Pt3Ni3Al2 (Pmmm) (+2.4% biaxial strain in the (001) plane, other dimensions held) was studied in PET-OMat-S (machine-learned potential), where its strain-induced change in total energy equals 18.94 meV/atom and its mean biaxial stress (tension positive) equals 9.009 GPa.
Within rev-vdW-DF2, In2Al2N3Sb (P3m1) is found to have a near-Fermi-level density of states (DOS, window half-width ≈ 0.2 eV) of 0.149 states/eV per atom.
Within r2SCAN+D3(BJ), Sn2S3Se (P3m1) is found to have a mh* (harmonic average over directions) of 0.573 m0.
Within DFT (LDA), Heusler FeCo2Si is found to have a V/N of 10.4 Å3/atom.
Measurements on unstrained CuCl (F-43m) find a highest zone-centre phonon of 166 cm⁻¹ (4.2 K, inelastic neutron scattering). Within DFT (LDA), wurtzite CuCl (under biaxial strain of -1.5% in the (0001) plane) (remark: without LO-TO splitting) is found to have a highest Γ-point phonon frequency of 298 cm⁻¹.
HgZnSeTe (Pmm2) (under biaxial strain of +4.5% in the (001) plane) was studied in Stillinger-Weber (force field), where its strain-induced change in total energy equals 20.65 meV/atom and its mean biaxial stress (tension positive) equals 2.591 GPa.
Ti3HfO8 (C2/m) (+2.25% shear, axes [100] and [010]) was studied in GW (G0W0 from PBE) (remark: doubtful: differences from other cells or methods may come from unequal k-meshes, smearings or other settings), where its calculated Eg (direct) equals 3.334 eV.
Within DFT-PBE, Sn2LaKO6 (P4/mmm) (remark: doubtful: it includes the strain energy of another functional's geometry) is found to have a heat of formation of -1.91 eV/atom.
B20 NiSi (-4.5% [111] uniaxial strain, lateral dimensions fixed) was studied in MACE-MPA-0 (machine-learned potential), where its strain-induced change in total energy equals 22.24 meV/atom and its σ (uniaxial, tension positive) equals -14.95 GPa.
TiRuCN (R3m) was studied in DFT (r2SCAN), where its V/N equals 10.1 Å3/atom.
ZnMgO2 (Cm) (uniaxial strain ε = +1.5% along [010]) was studied in BLYP (remark: doubtful), where its mh* (harmonic average over directions) equals 1.081 m0.
Within WC, Sr2TiNbO6 (P4/mmm) is found to have a near-Fermi-level density of states (DOS, window half-width ≈ 0.2 eV) of 0.197 states/eV per atom.
Within DFT-PBEsol, Hg3Sb (Pmmm) (pressurized to 8 GPa) is found to have a V/N of 21.8 Å3/atom.
Within DFT (LDA), ReHfTe4 (P3m1) (remark: doubtful: it includes the strain energy of another functional's geometry) is found to have a heat of formation of -0.21 eV/atom.
Within DFT-PBEsol, Ag2CuSn (Pmn21) (+1.6% biaxial strain in the (100) plane) is found to have a unit-cell parameter a of 4.520 Å, a unit cell dimension b of 5.056 Å, a c-axis lattice parameter of 5.952 Å, a density of 9.719 g cm⁻³, a mean NN distance of 2.800 Å and a smallest first-neighbour distance of copper of 2.791 Å.
Au2Mn (I4/mmm) was studied in DFT (LDA) (remark: doubtful: it includes the strain energy of another functional's geometry), where its heat of formation equals 0.14 eV/atom.
Within PBE+D3(BJ), SnVS3Se (P3m1) is found to have a heat of formation of -0.62 eV/atom.
B2NP (P-6m2) was studied in DFT (r2SCAN), where its mh* (harmonic average over directions) equals 0.129 m0.
In2TeP (R-3m) was studied in DFT-PBE, where its calculated energy gap equals 0.00 eV.
Within EAM (force field), NiPtCo2 (Cmmm) (uniaxial strain ε = -2.25% along [001]) is found to have a strain-induced change in total energy of 3.360 meV/atom and a σ (uniaxial, tension positive) of -4.159 GPa.
NiCoMo2 (Pmmm) was studied in DFT-PBE, where its heat of formation equals 0.02 eV/atom.
Within DFT-PBEsol, Ta2NiO6 (P-1) (under biaxial strain of -2% in the (001) plane) is found to have a total magnetic moment per atom of 0.22 μB per atom.
GeSc2SeTe3 (Imm2) (under biaxial strain of -2.4% in the (001) plane) was studied in SevenNet-l3i5 (machine-learned potential), where its V/N equals 27.3 Å3/atom.
Bi2LiNaO6 (R3) (constrained to the NaLiNb2O6 lattice) was studied in HSE06@PBE, where its calculated Eg (direct) equals 2.984 eV.